DFT results

When Y2CSe (space group R3m) is calculated with GW (G0W0 from PBE), the theoretical band-gap energy is 0.69 eV. We ran HSE06@PBE on a 2D sheet of WSTe (two layers, parallel, S over Te) and found that its theoretical band-gap energy is 0.59 eV. We ran N12-SX on the tin sulfide SnS (space group P2₁/m) and found that its theoretical band-gap energy is 0.73 eV. Experiment gives SnS (alpha-SnS, orthorhombic Pnma) a band gap of 1.05 eV. When the Ni-Ru-Al compound NiRuAl₃ (space group Cmme) (2 + 2 superlattice) is calculated with HSE03, the theoretical band-gap energy is 0.00 eV. When LiTlBr₂Cl₂ (space group Cm) (1 + 1 superlattice) is calculated with HSE06+D3(BJ), the theoretical band-gap energy is 2.55 eV. We ran DFT-PBEsol on K2TaNbO6 (space group R3m) (2 + 2 superlattice) and found that its theoretical band-gap energy is 1.96 eV. In the lab, KTa0.5Nb0.5O3 (alloy) shows a band gap of 3.6 eV. We ran DFT (LDA) on ordered Hf₀.₅Ti₀.₅In₀.₅Al₀.₅ (space group P4mm) and found that its theoretical band-gap energy is 0.00 eV. When the cobalt carbide Co₂C (space group Pnnm) is calculated with hybrid DFT (HSE06), the theoretical band-gap energy is 0.00 eV. We ran r²SCANh on SrY₂Se₂S₂ (space group P2/m) (3 + 3 superlattice) and found that its theoretical band-gap energy is 2.33 eV. We ran PBEsol+DMFT on NaLaNiCuAs₂ (space group P3m1) (1 + 1 superlattice) and found that its theoretical band-gap energy is 0.00 eV. We ran hybrid DFT (HSE06) on ordered HgSn₀.₅Ge₀.₅AsP (space group P4̄) (2 + 2 superlattice) and found that its theoretical band-gap energy is 0.00 eV. We ran HSE06+D3 on a sheet of GaTeSiAs (two layers, turned 180°, Te over Si) and found that its theoretical band-gap energy is 1.41 eV. When Ga₂Se₂S (space group I4₁md) is calculated with hybrid DFT (HSE06), the theoretical band-gap energy is 2.82 eV. When ordered Zn₀.₅Hg₀.₅AsP (space group R3m) (1 + 1 superlattice) is calculated with HSE03, the theoretical band-gap energy is 0.00 eV. When the lanthanum yttrium tantalum oxide LaYTa₂O₈ (space group Cm) (1 + 1 superlattice) is calculated with evGW0@r²SCAN, the theoretical band-gap energy is 5.53 eV. We ran DFT-PBEsol on a 2D sheet of HfSSe and found that its theoretical band-gap energy is 0.83 eV. We ran hybrid DFT (HSE06) on the zirconium titanium gallium carbide ZrTiGaC (space group Pm) (1 + 1 superlattice) and found that its theoretical band-gap energy is 0.00 eV. We ran hybrid DFT (HSE06) on the Ca-Mg-La-Ga compound CaMgLa₂Ga₈ (space group P4̄m2) (2 + 2 superlattice) and found that its theoretical band-gap energy is 0.00 eV. We ran DFT-PBEsol on the Ba-Pt-Cu-Bi compound Ba₂PtCuBi₂ (space group P6̄m2) and found that its theoretical band-gap energy is 0.00 eV. We ran revTPSS on the Li-Ir-Sn compound LiIr₂Sn₂ (space group Pmmn) and found that its theoretical band-gap energy is 0.00 eV. When the Ta-Ru-Co-Al compound TaRuCoAl (space group F4̄3m) is calculated with SOGGA, the theoretical band-gap energy is 0.00 eV. When IrFe2Co2Ni (space group P21) (2 + 2 superlattice) is calculated with DFT (LDA), the theoretical band-gap energy is 0.00 eV. When the calcium magnesium niobium nitride CaMgNbN₃ (space group C2) is calculated with DFT-PBEsol, the theoretical band-gap energy is 1.16 eV. We ran LC-ωPBE on RbGdSeS (space group P2/m) and found that its theoretical band-gap energy is 7.23 eV.